DFT results

IrGa<sub>2</sub> in Cmcm, no. 63
functional: PBEsol, at 300 K with vibrations
mean atomic volume at room temperature from the PBEsol functional with lattice vibrations: 15.33 Å³/atom
lab value: volume 15.32 Å³/atom (diffraction)

RbZnPO<sub>4</sub> in P2<sub>1</sub>, no. 4
functional: r²SCAN+rVV10
formation enthalpy: -2.35 eV/atom

InBi in P4/nmm
functional: r²SCAN+rVV10
width of the photon-energy range with indefinite permittivity: 0.00 eV
chroma √(a*² + b*²): 10
L* value: 88
color coordinate a*: -1
b* color value (+ yellow, − blue): 10
lowest plasma energy ħω_p over all polarisations: 2.92 eV

Nb<sub>4</sub>CoGe<sub>3</sub> in I4/mcm, no. 140
functional: r2SCAN
cell volume per atom: 15.7 Å³/atom

MgCo<sub>2</sub>B<sub>2</sub> in I4/mmm, no. 139
functional: r2SCAN
phonon-limited resistivity at room temperature along the most conductive direction (r2SCAN): 8.72 μΩ cm
r2SCAN electrical resistivity anisotropy ratio (max/min): 2.58
electron-phonon resistivity at 77 K in the Ziman approximation: 0.68 μΩ cm
temperature coefficient of resistivity (TCR) due to electron-phonon scattering at room temperature, calculated with r2SCAN: 0.472 % per K
Drude mean free time of electrons at room temperature from the r2SCAN functional: 41.7 fs
r2SCAN plasma frequency: 3.27 eV

RbScF<sub>4</sub> in P4/mmm, no. 123
functional: r²SCAN+rVV10
electron effective mass in the lightest direction: 1.14 m0
electron effective mass for density of states calculations: 3.70 m0
splitting between the lowest and next conduction bands at the conduction band minimum: 0.42 eV
minimum interband spacing to the next-higher band over near-edge electron states: 0.42 eV
smallest principal effective mass of holes: 0.62 m0
valence-band DOS effective mass: 8.84 m0

ScMg<sub>3</sub> in Pm-3n, no. 223
functional: r2SCAN
maximum magnetic moment on an individual atom: 0.56 Bohr magnetons
saturation magnetic polarisation J<sub>s</sub>: 0.00 T
Fermi-level spin polarization magnitude: 0.0 %
energy by which FM order is favored over the best competing order: -19.7 meV per magnetic atom

HfTa<sub>2</sub>C<sub>2</sub> in R-3m, no. 166
functional: r2SCAN
density: 14.13 g/cc
energy above the convex hull of competing phases: -4 meV/atom
energy of cohesion: 8.36 eV/atom
electronic DOS g(E<sub>F</sub>): 0.18 per eV per atom

NaLaCu<sub>2</sub>P<sub>2</sub> in P-3m1, no. 164
functional: r2SCAN
cell volume per atom: 19.1 Å³/atom

Ti<sub>5</sub>Se<sub>4</sub> in I4/m, no. 87
functional: r²SCAN, for the best-conducting or the mean polarisation
energy of the first plasmon for the polarisation of highest conductivity or averaged over polarisations: 20.91 eV

CaYGa<sub>2</sub>Si<sub>2</sub> in P-6m2, no. 187
functional: r2SCAN
magnetic moment: 0.00 μB/atom

PtHfO<sub>4</sub> in Cmmm, no. 65, start: HSE06
functional: GW (G0W0@HSE06)
calculated E<sub>gap</sub>: 2.88 eV

β-ScO(OH)
functional: DD-r²SCANH
calculated E<sub>gap</sub>: 7.54 eV

spinel ZnAl<sub>2</sub>S<sub>4</sub>
functional: r2SCAN
conduction-band effective mass: 0.44 m0

Zr<sub>3</sub>Be<sub>2</sub>C<sub>4</sub> in R-3m, no. 166
functional: r²SCAN+rVV10
magnetic moment: 0.00 μB/atom

Pd3Pt2ZnSe in Pmm2, wavelength: 633, thickness: 10
functional: PBEsol
lowest plasma energy ħω_p over all polarisations: 1.97 eV
second-largest principal plasma energy ħω_p as a fraction of the largest: 0.91
reflectivity R(λ = 633 nm): 69 %
negative of the ratio of the real to the imaginary part of the permittivity at 633 nm: 0.58
L* value: 84
color coordinate a*: 4

PdAu<sub>2</sub>O<sub>4</sub> in P4/m, no. 83
functional: r2SCAN
formation enthalpy: -0.29 eV/atom

BiCl in C2/m, no. 12
functional: r2SCAN
formation enthalpy: -0.74 eV/atom
lab value: BiCl (phase not stated): formation enthalpy -131 kJ/mol (298 K)

Cu<sub>2</sub>Ga<sub>4</sub>Te<sub>7</sub> in C2, no. 5
functional: r²SCAN+rVV10
formation enthalpy: -0.35 eV/atom

ordered AlSb<sub>0.2</sub>As<sub>0.8</sub> in Imm2, no. 44
functional: r²SCAN+rVV10
electron effective mass for density of states calculations: 0.44 m0
electron effective mass in the lightest direction: 0.26 m0
m*<sub>e</sub> along the heaviest axis: 0.65 m0
splitting between the lowest and next conduction bands at the conduction band minimum: 0.78 eV
valence-band DOS effective mass: 0.90 m0
smallest principal effective mass of holes: 0.14 m0

Lu2PS in R-3m
functional: r2SCAN
cell volume per atom: 20.2 Å³/atom

Sn<sub>2</sub>WO<sub>6</sub> in P3, no. 143
functional: r²SCAN+rVV10
magnetic moment: 0.00 μB/atom

Al<sub>2</sub>SeS<sub>2</sub> in Cc, no. 9
functional: r²SCAN+rVV10
electron effective mass for density of states calculations: 1.87 m0
electron effective mass in the lightest direction: 0.31 m0
m*<sub>e</sub> along the heaviest axis: 1.67 m0
splitting between the lowest and next conduction bands at the conduction band minimum: 0.66 eV
valence-band DOS effective mass: 2.90 m0
smallest principal effective mass of holes: 0.57 m0

ordered Cs<sub>0.5</sub>Li<sub>1.5</sub>S in C2/m, no. 12
functional: evGW0
calculated E<sub>gap</sub>: 5.58 eV

Na<sub>5</sub>Co<sub>2</sub>Al<sub>3</sub>O<sub>10</sub> in C2/m, no. 12
functional: the Bethe-Salpeter equation (on r²SCAN's bands)
lowest singlet exciton binding energy from the Bethe–Salpeter equation: 2.716 eV
energy of the first bright exciton relative to the lowest singlet exciton: 1901 meV
offset above S<sub>1</sub> of the lowest singlet exciton that is not optically dark: 1317 meV
total oscillator strength per unit volume of the lowest-energy bright exciton: 0.53 per nm³
oscillator strength of the first bright exciton along its strongest polarization direction: 1.6 per nm³
singlet–triplet energy gap ΔE<sub>ST</sub>: 721.3 meV

Fe2P-type Pd<sub>2</sub>Ge
functional: r2SCAN
average interband ε<sub>2</sub> from 800 to 2500 nm: 20.3
mean absorption cross section per unit volume of a small sphere in water at wavelengths from 700 to 1350 nm: 5.9 μm² per μm³
mean absorption cross section per unit volume of a small sphere in water at wavelengths from 400 to 700 nm: 15.0 μm² per μm³

(110)-oriented SrSnP surface in P4/nmm, no. 129
functional: r2SCAN
E<sub>surf</sub>: 0.42 J m⁻²

monoclinic tantalum cobalt nickel hydride Ta2CoNiH3 in Cm
functional: r2SCAN
formation enthalpy: -0.13 eV/atom

TlLuW<sub>2</sub>O<sub>8</sub> in P-3m1, no. 164
functional: r2SCAN
high-frequency dielectric constant: 3.17

Pb2WO5 in C2/c
functional: r2SCAN
magnetic moment: 0.00 μB/atom

AgCuI2 in P-4m2
functional: HSE06
calculated E<sub>gap</sub>: 2.40 eV

Ag<sub>2</sub>MoO<sub>3</sub>(TeO<sub>3</sub>) in R3, no. 146
functional: at 0 K, r²SCAN
largest linear electro-optic coefficient at constant strain: 10.41 pm/V
clamped n³r along the optimal direction: 128.1 pm/V
largest clamped electro-optic figure of merit n³r/ε with ε along the field: 7.72 pm/V